According to HSE06+D3, RbFeMo2O8 in P-3m1 (remark: D3 may have made this false) has a calculated band-gap energy of 3.94 eV.
According to G0W0@r2SCAN, Cs2Hg3I8 in Cm (at the r2SCAN+rVV10 geometry) has a calculated band-gap energy of 3.36 eV.
According to PBEsol+DMFT at 600 K, paramagnetic, LaRhO3 in Pnma (on the r2SCAN structure) has a calculated band-gap energy of 1.40 eV. Experimentally, LaRhO3 (Pnma) has a band gap of 1.6 eV.
According to HSE06+D3, KOH in P21/c has a calculated band-gap energy of 5.83 eV.
According to r2SCAN0, Ba3Dy2P4S16 in Pbcn (on the r2SCAN structure) (remark: 4f levels left out) has a calculated band-gap energy of 4.33 eV.
According to QSGW with the vertex, cubic BaZrO3 (structure from r2SCAN relaxation) has a calculated band-gap energy of 5.88 eV. Measurements on BaZrO3 (Pm-3m) find a band gap of 4.97 eV (powder, 295 K, diffuse reflectance).
According to B3LYP, ZrGeTe4 in Cmc21 (on the r2SCAN+rVV10 structure) (remark: it relaxed far from the starting structure) has a calculated band-gap energy of 1.21 eV. As measured, it has an optical gap of 0.5 eV (roughly, an indirect gap, at room temperature, from a Tauc plot, on bulk flakes).
According to BEEF-vdW, BiPS4 in Ibca has a calculated band-gap energy of 1.68 eV.
According to B3LYP, SrSeO4 in P21/c (on the r2SCAN structure) has a calculated band-gap energy of 6.17 eV.
At the r2SCANh level, Sr2SnS3F2 in Pnma shows a calculated band-gap energy of 3.23 eV. Experiment gives Sr2SnS3F2 (orthorhombic) a band gap of 3.06 eV.
According to G0W0@HSE06, NiWO4 in P2/c (on the r2SCAN+U structure) has a calculated band-gap energy of 4.60 eV. Experimentally, it has a band gap of 3.0 eV (monoclinic wolframite, powder, 300 K, optical absorption).
At the an optimally tuned hybrid with spin-orbit coupling level, NaLuS2 in R-3m (on the r2SCAN structure) shows a calculated band-gap energy of 4.00 eV.
According to r2SCAN+D3, Ag2CrO4 in Pnma (remark: D3 may have made this false) has a calculated band-gap energy of 1.44 eV. As measured, it has a band gap of 1.75 eV (powder).
According to DD-RSH-CAM with spin-orbit coupling, Cs2Cd3Te4 in Ibam (at the r2SCAN+rVV10 geometry) has a calculated band-gap energy of 2.80 eV. Experiment gives it a band gap of 2.45 eV (direct).
According to optB88-vdW, In6S7 in P21/m has a calculated band-gap energy of 0.21 eV. Experiment gives In6S7 (P21/m) a band gap of 0.64 eV (single crystal, electrical conductivity and Hall coefficient against temperature).
According to r2SCAN0, spinel CdIn2O4 in Fd-3m (on the r2SCAN structure) has a calculated band-gap energy of 3.57 eV.
According to PBE+U, orthorhombic NdFeO3 (remark: 4f levels left out) has a calculated band-gap energy of 2.10 eV. In experiments on it, the optical gap is 2.06 eV (orthorhombic).
At the r2SCAN+D4 level, Pb4Ga4GeS12 in P-421c shows a calculated band-gap energy of 2.63 eV. Measurements on Pb4Ga4GeS12 (P-421c) find a band gap of 2.35 eV (optical spectrum).
According to DD-r2SCANH with spin-orbit coupling, Cs3Cu2I5 in Pnma (at the r2SCAN+rVV10 geometry) has a calculated band-gap energy of 4.94 eV. Measurements on it find an optical gap of 4.1 eV (300 K, lowest peak of the photoluminescence excitation spectrum).
At the G0W0@HSE06 level, SbSBr in Pnma (at the r2SCAN+rVV10 geometry) shows a calculated band-gap energy of 2.80 eV. As measured, it has an optical gap of 2.2 eV (approximate, light absorption).
According to DD-RSH-CAM with spin-orbit coupling, YLF (LiYF4) (structure from r2SCAN relaxation) has a calculated band-gap energy of 14.20 eV. As measured, it has a band gap of 10.0 eV (scheelite).
According to r2SCAN0, monoclinic ZnWO4 has a calculated band-gap energy of 5.60 eV.
At the CAM-B3LYP level, Ce3Ga3Ge2O10S3 in P-62c (on the r2SCAN structure) shows a calculated band-gap energy of 6.56 eV.
According to DFT-PBEsol, Na2CdGe2S6 in Cc has a calculated band-gap energy of 2.24 eV.
According to DFT-HSE06, Ruddlesden-Popper Sr2TiO4 (structure from r2SCAN relaxation) has a calculated band-gap energy of 3.52 eV. Experimentally, Sr2TiO4 (I4/mmm) has a band gap of 3.5 eV (powder, UV-Vis against BaSO4).
At the DFT-HSE06 level, KEuPSe4 in P21/m (at the r2SCAN+rVV10 geometry) shows a calculated band-gap energy of 1.55 eV. In experiments on it, the band gap is 1.88 eV.
At the LC-ωPBE level, CdMoTeO6 in P-421m (at the r2SCAN+rVV10 geometry) shows a calculated band-gap energy of 9.49 eV. Experiment gives it a band gap of 3.59 eV (tetragonal).
According to B3LYP, β-K2SO4-type Tl2SeO4 (remark: it relaxed far from the starting structure) has a calculated band-gap energy of 5.14 eV.
At the PBE0 level, rhombohedral Sb2Te3 in R-3m (on the r2SCAN+rVV10 structure) shows a calculated band-gap energy of 0.91 eV. In the lab, it shows a band gap of 0.3 eV (rhombohedral).
According to G0W0@r2SCAN+U, MnGeP2 chalcopyrite (structure from r2SCAN relaxation) has a calculated band-gap energy of 1.95 eV.
At the PBE0 level, defect chalcopyrite HgGa2Se4 (at the r2SCAN+rVV10 geometry) shows a calculated band-gap energy of 2.50 eV. In the lab, it shows a band gap of 1.95 eV.
According to HISS, vacancy-ordered double perovskite Rb2TeBr6 (at the r2SCAN+rVV10 geometry) has a calculated band-gap energy of 2.61 eV. In the lab, it shows an optical gap of 2.0 eV (300 K, diffuse reflectance).